Computed values

compound	symmetry	case	observed	method	result
Y3Ga	P4/mmm	-	-	DFT (PBEsol)	resistivity times mean free path, ρλ (in the basal plane) 15.80 10⁻¹⁶ Ω m²; resistivity times mean free path, ρλ (along c) 11.40 10⁻¹⁶ Ω m²
ScTiNi<sub>2</sub>	P4/mmm, tetragonal	-	-	r2SCAN meta-GGA	resistivity times mean free path, ρλ (in the basal plane) 6.922 10⁻¹⁶ Ω m²; resistivity times mean free path, ρλ (along c) 11.81 10⁻¹⁶ Ω m²
NbPdAl	I4mm, tetragonal	constrained to the NbPdGa lattice	-	r2SCAN meta-GGA	resistivity times mean free path, ρλ (in the basal plane) 13.48 10⁻¹⁶ Ω m²; resistivity times mean free path, ρλ (along c) 27.13 10⁻¹⁶ Ω m²
VNb<sub>4</sub>	R-3m, rhombohedral	-	V0.2Nb0.8 (alloy, Im-3m): Debye temperature 275 K (calorimetric, low-temperature specific heat)	DFT (PBEsol)	resistivity times mean free path, ρλ (in the basal plane) 4.798 10⁻¹⁶ Ω m²; resistivity times mean free path, ρλ (along c) 4.449 10⁻¹⁶ Ω m²; Poisson's ratio (Hill average) 0.425; longitudinal speed of sound in a polycrystal 5.119 km/s; transverse speed of sound in a polycrystal 1.844 km/s; elastic Debye temperature 244.1 K
MoCuZn	P4mm, tetragonal	-	-	DFT (PBEsol)	resistivity times mean free path, ρλ (in the basal plane) 7.578 10⁻¹⁶ Ω m²; resistivity times mean free path, ρλ (along c) 15.14 10⁻¹⁶ Ω m²; Poisson's ratio (Hill average) 0.350; longitudinal speed of sound in a polycrystal 5.201 km/s; transverse speed of sound in a polycrystal 2.497 km/s; elastic Debye temperature 352.3 K
Ag<sub>5</sub>In	P-62m, hexagonal	-	-	DFT (PBEsol)	resistivity times mean free path, ρλ (in the basal plane) 11.93 10⁻¹⁶ Ω m²; resistivity times mean free path, ρλ (along c) 8.856 10⁻¹⁶ Ω m²; Poisson's ratio (Hill average) 0.389; longitudinal speed of sound in a polycrystal 3.724 km/s; transverse speed of sound in a polycrystal 1.587 km/s; elastic Debye temperature 206.4 K
LaAu<sub>2</sub>Zn<sub>3</sub>	P6/mmm, hexagonal	-	-	DFT (PBEsol)	resistivity times mean free path, ρλ (in the basal plane) 12.96 10⁻¹⁶ Ω m²; resistivity times mean free path, ρλ (along c) 10.77 10⁻¹⁶ Ω m²; Poisson's ratio (Hill average) 0.326; longitudinal speed of sound in a polycrystal 3.833 km/s; transverse speed of sound in a polycrystal 1.946 km/s; elastic Debye temperature 244.8 K
CaScS<sub>2</sub>	R-3m, rhombohedral	-	-	r2SCAN meta-GGA	resistivity times mean free path, ρλ (in the basal plane) 13.75 10⁻¹⁶ Ω m²; resistivity times mean free path, ρλ (along c) 22.92 10⁻¹⁶ Ω m²
ZrVW2	P4/mmm	on the lattice of NbVW2	-	DFT (PBEsol)	resistivity times mean free path, ρλ (in the basal plane) 4.949 10⁻¹⁶ Ω m²; resistivity times mean free path, ρλ (along c) 5.361 10⁻¹⁶ Ω m²
Ag4SnSb	P4mm	-	-	DFT (PBEsol)	resistivity times mean free path, ρλ (in the basal plane) 12.00 10⁻¹⁶ Ω m²; resistivity times mean free path, ρλ (along c) 19.83 10⁻¹⁶ Ω m²; Poisson's ratio (Hill average) 0.421; longitudinal speed of sound in a polycrystal 3.397 km/s; transverse speed of sound in a polycrystal 1.256 km/s; elastic Debye temperature 156.3 K
ZrIrCuZn	I-4m2, tetragonal	constrained to the ZrIrPtZn lattice	-	DFT (PBEsol)	resistivity times mean free path, ρλ (in the basal plane) 18.25 10⁻¹⁶ Ω m²; resistivity times mean free path, ρλ (along c) 15.40 10⁻¹⁶ Ω m²
VW<sub>3</sub>	P4/mmm, tetragonal	-	-	r2SCAN meta-GGA	resistivity times mean free path, ρλ (in the basal plane) 10.69 10⁻¹⁶ Ω m²; resistivity times mean free path, ρλ (along c) 10.10 10⁻¹⁶ Ω m²
MgLaAgAu	R3m, rhombohedral	-	-	r2SCAN meta-GGA	resistivity times mean free path, ρλ (in the basal plane) 10.19 10⁻¹⁶ Ω m²
CdY<sub>2</sub>ScN	P4/mmm, tetragonal	-	-	DFT (PBEsol)	resistivity times mean free path, ρλ (in the basal plane) 20.01 10⁻¹⁶ Ω m²; resistivity times mean free path, ρλ (along c) 18.54 10⁻¹⁶ Ω m²; Poisson's ratio (Hill average) 0.225; longitudinal speed of sound in a polycrystal 5.589 km/s; transverse speed of sound in a polycrystal 3.331 km/s; elastic Debye temperature 402.9 K
LuY<sub>2</sub>Cu	P4/mmm, tetragonal	constrained to the LaY<sub>2</sub>Cu lattice	-	DFT (PBEsol)	resistivity times mean free path, ρλ (in the basal plane) 10.98 10⁻¹⁶ Ω m²; resistivity times mean free path, ρλ (along c) 30.68 10⁻¹⁶ Ω m²
CaScP	P4/nmm, tetragonal	-	-	DFT (PBEsol)	resistivity times mean free path, ρλ (in the basal plane) 18.81 10⁻¹⁶ Ω m²; resistivity times mean free path, ρλ (along c) 27.04 10⁻¹⁶ Ω m²; Poisson's ratio (Hill average) 0.221; longitudinal speed of sound in a polycrystal 6.327 km/s; transverse speed of sound in a polycrystal 3.788 km/s; elastic Debye temperature 450.0 K